First-principles data

ordered InP0.5As0.5 [P-4m2, tetragonal], (001)-plane biaxial strain: +1.5%
functional: PBE
remark: without LO-TO splitting
highest phonon wavenumber at q = 0 (without LO–TO splitting): 275 cm-1

post-perovskite sodium nickel fluoride
functional: r2SCAN
net magnetic moment μ: 0.4 μB/atom
experiment: NaNiF3 (phase not stated): saturation moment per atom 0.0118 μB (in a saturating field, 77 K, weak ferromagnetic moment of canted antiferromagnet)

HgPSe2 [R-3m, rhombohedral]
functional: PBE
unit-cell parameter a: 3.868 angstrom
c-axis length: 20.70 angstrom
density: 7.234 g/cm³
average nearest-neighbor distance ⟨dNN⟩: 2.744 angstrom
distance from phosphorus to the closest atom in its first coordination shell: 2.656 angstrom
d_max from P to its first coordination shell: 2.656 angstrom

rhombohedral perovskite lanthanum aluminum oxide
functional: SevenNet-l3i5 (machine-learned potential)
remark: doubtful: the cell is unstable against strain in DFT
polycrystalline shear modulus in the Voigt-Reuss-Hill approximation: 91.26 GPa
Young's modulus E in the Hill approximation: 234.6 GPa
single-crystal elastic constant C11: 314.2 GPa
single-crystal elastic constant C12: 139.8 GPa
single-crystal elastic constant C13: 91.93 GPa
single-crystal elastic constant C33: 365.7 GPa
experiment: C11 337 GPa (Brillouin scattering and ultrasound), C12 151 GPa (Brillouin scattering and ultrasound), C13 93 GPa (Brillouin scattering and ultrasound), C33 411 GPa (Brillouin scattering and ultrasound)